DFT results

Ag2 As2 Ca1 Li2(11-20) slab (R-3m), 11.0-Å-thick slab
functional: GAM
remark: doubtful: it includes the strain energy of another functional's geometry
surface energy γ: 0.53 J/m2

C5 Hf6 N2 Ti1 (Cm)
functional: HSE06
D(E) averaged from about 0.4 eV below to about 0.4 eV above EF: 0.151 states/eV per atom

UFe2P2 (I4/mmm)
functional: r2SCAN
remark: doubtful
near-EF spin polarization: -41.67 %
highest spin magnetic moment among all atomic sites: 2.147 Bohr magnetons

Ga4 Hf1 V2(101) slab (I4/mmm), 16.0-Å-thick slab
functional: WC
calculated band gap: 0.00 eV
measured: bulk Ga4 Hf1 V2 (I4/mmm): band gap = 0 eV (a metal, no gap)